Computed values

With PET-MAD-S 1.6 (machine-learned potential), we obtain for orthorhombic Nb<sub>2</sub>MoO<sub>8</sub> (space group Cmm2) (ε_[010] = -3.6%, uniaxial) a V/N of 13.9 Å³ per atom. Calculations on orthorhombic Li<sub>2</sub>ZnNiF<sub>7</sub> (space group Ima2) with PBE+U yield a net magnetic moment μ of 0.00 Bohr magnetons per atom. Calculations on monoclinic C<sub>5</sub>H<sub>4</sub>N<sub>2</sub>O<sub>2</sub> (space group P2<sub>1</sub>/m) with vdW-DF3-opt1 yield a V/N of 9.2 Å³ per atom. In the lab, C5H4N2O2 (P21/m) shows a volume of 10.17 Å³/atom (293 K, diffraction). With DFT (PBEsol), we obtain for tetragonal CoRhAu (space group P4/nmm) a net magnetic moment μ of 0.68 Bohr magnetons per atom. With DFT (PBEsol), we obtain for Sc2LiAgSe4 (space group Ima2) a V/N of 20.7 Å³ per atom. With SevenNet-l3i5+D3(BJ) (machine-learned potential), we obtain for triclinic C<sub>16</sub>H<sub>10</sub>ZnN<sub>4</sub>O<sub>2</sub> (space group P-1) (ε_[100] = +2.4%, uniaxial) an energy difference ΔE with respect to the unstrained lattice of 0.071 meV/atom and a longitudinal stress in uniaxial tension (+) or compression (−) of 0.102 GPa. With SevenNet-0 (machine-learned potential), we obtain for monoclinic CoNiAlSi<sub>2</sub> (space group P2<sub>1</sub>/m) a V/N of 12.7 Å³ per atom. Calculations on tetragonal PbBiSe<sub>2</sub>F (space group P4/nmm) with MS2 yield a strong optical absorption onset E<sub>onset</sub> at 10 μm⁻¹ of 1.142 eV, a R(589 nm) of 49.20 %, a RI at 589 nm of 3.332, an optical constant k at λ = 589 nm of 2.734, a RI at 193 nm of 1.125 and an optical constant k at λ = 193 nm of 1.794.